Computed values

r2SCAN meta-GGA run on AlGeO3 (space group P-31m) finished: calculated bandgap energy = 4.1 eV
r2SCAN meta-GGA run on spinel MgSc2Se4 (space group Fd-3m, no. 227) finished: ρ = 4.10 g/cm³, decomposition energy ΔEd (compound minus competing phases) = -6 meV/atom, cohesive energy of the solid = 4.67 eV/atom
r2SCAN meta-GGA run on Br3 Ca1 K1 (space group Pnma, no. 62) finished: formation enthalpy = -2.2 eV/atom
RPBE run on Ti3CN2 (space group Immm) finished: energy of nitrogen adsorption with the revised Perdew–Burke–Ernzerhof (RPBE) functional = 0.23 eV
HSE06+D3 run on LaGaSe2 (space group Cmcm) finished: ρ = 5.78 g/cm³, decomposition energy ΔEd (compound minus competing phases) = 92 meV/atom
r²SCAN+U run on Co1 Ga2 O4 (space group Fd-3m, no. 227) finished: ρ = 5.98 g/cm³, decomposition energy ΔEd (compound minus competing phases) = -50 meV/atom
r²SCAN+D4 run on C1 Nb2 (space group P-3m1, no. 164) finished: atomic volume = 14 Å³/atom
r2SCAN meta-GGA run on Ag3 I6 Mn1 O18 (space group P-1, no. 2) finished: elongation of the equilibrium morphology = 1.15, ECS flatness = 1.07, percentage of total facet area from the dominant form in the equilibrium morphology = 20 %, area-averaged γ of the equilibrium crystal shape (ECS) = 0.38 J/m2, formation energy ΔEf for a 5 nm crystallite = -0.410 eV/atom, sphericity of the equilibrium crystal shape = 0.918
r²SCAN+rVV10 run on K4SeBr2 (space group I41/amd) finished: magnetic moment per atom = 0.0 μ_B/atom
r²SCANh run on rock-salt InN (space group Fm-3m) finished: calculated smallest direct gap = 1.97 eV, ρ = 8.58 g/cm³, decomposition energy ΔEd (compound minus competing phases) = 173 meV/atom [experiment: InN (P63mc): band gap = 0.7 eV (photoluminescence), density = 6.81 g/cm³ (298 K)]
HSE06 hybrid DFT run on antifluorite Rb2Se finished: calculated bandgap energy = 2.7 eV
r²SCAN+rVV10 run on As2 Ba2 Cr3 O2 (space group I4/mmm, no. 139) finished: bulk elastic modulus = 77 GPa
r2SCAN meta-GGA run on Be2Si2As3P (space group C2) finished: ε_elec from r2SCAN = 9.41
r²SCAN+rVV10 run on Fe1 O7 Sb3 (space group C222_1, no. 20) finished: magnetic moment per atom = 0.0 μ_B/atom
r2SCAN meta-GGA run on Zr2ZnN (space group Cmcm), (010) surface, slab: large finished: r²SCAN adsorption energy of H = -0.83 eV
r2SCAN meta-GGA run on CaMnSi2O6 (space group C2/c) finished: shear modulus = 58 GPa, elastic modulus = 147 GPa
r2SCAN meta-GGA run on ordered Ge0.75Si0.25 (space group P-4m2, no. 115) finished: magnetic moment per atom = 0.0 μ_B/atom
r²SCAN+rVV10 run on Mg2 S1 Se2 Zn1 (space group Cmc2_1, no. 36) finished: calculated bandgap energy = 3.1 eV
HSE06 hybrid DFT run on K2 O3 Ti1 (space group Cmcm, no. 63) finished: atomic volume = 16 Å³/atom
HSE06 hybrid DFT run on Mg3 Sb2 (space group P-3m1, no. 164) finished: formation enthalpy = -0.5 eV/atom [experiment: formation enthalpy = -71.74 kcal/mol (α, 298 K)]
the study of doping limits (r²SCAN+rVV10, against HSE06's band edges) run on Ga2 Se1 Si1 (space group I-42d, no. 122) finished: n-type doping limit below the conduction band minimum = 0.51 eV, p-type doping limit above the VBM = 0.32 eV
r2SCAN meta-GGA run on Pd1 Sb3 Zr5 (11-22) (space group P6_3/mcm, no. 193) finished: workfunction = 3.8 eV
the study of adsorption in HSE06+D4 (starting from r²SCAN's structures) run on KAu4Sn2 (space group I-4c2), (100) surface finished: ΔE_H* (HSE06+D4) = -0.15 eV
the study of adsorption in HSE06 (starting from r²SCAN+rVV10's structures) run on La1 O1 Sn1 (101) (space group P4/nmm, no. 129), slab: large finished: OH adsorption energy (HSE06) = -0.61 eV
r²SCAN+rVV10 run on Bi24PtAs7S48 (space group P1) (remark: the magnetic order is undecided) finished: magnetic moment per atom = 0.0 μ_B/atom
HSE06 hybrid DFT run on Ir1 O12 Sc6 (space group R-3, no. 148) finished: calculated smallest direct gap = 2.30 eV, calculated SOC-corrected band gap = 1.91 eV
r2SCAN meta-GGA run on Be4 Cr1 Mo1 (space group P-3m1, no. 164), interstitial H finished: H binding energy (one added atom) = -0.55 eV, change in cell volume induced by one extra hydrogen atom = 1.9 Å3, ΔM_tot of the cell on adding one H atom = 0.19 μ_B
r2SCAN meta-GGA run on Ti1 W1 (100) (space group Fd-3m, no. 227) finished: workfunction = 3.7 eV
HSE06 hybrid DFT run on chalcopyrite-type ZnSiP2 finished: calculated bandgap energy = 2.0 eV [experiment: band gap = 2.07 eV (chalcopyrite, pseudodirect)]
RPBE run on Ni3 Rh1 Si8 (111) (space group Pm-3m, no. 221), without spin polarization finished: surface energy γ = 0.9 J/m2
HSE06 hybrid DFT run on stannite Cu2ZnSiTe4 finished: valence band complexity factor Nv*K* from HSE06 = 0.9, minimum effective mass of holes over all directions at the HSE06 level = 0.41 m₀, HSE06-calculated hole mass mh along the highest-mass direction = 0.45 m₀, HSE06 minimum direct VB1–VB2 splitting near the VBM = 0.05 eV, assured hole Fermi surface complexity factor (HSE06) = 0.9, assured HSE06 hole DOS effective mass = 0.40 m₀
r2SCAN meta-GGA run on Ba8 F40 Ga1 Rh7 (space group P-1, no. 2) finished: magnetic moment per atom = 0.0 μ_B/atom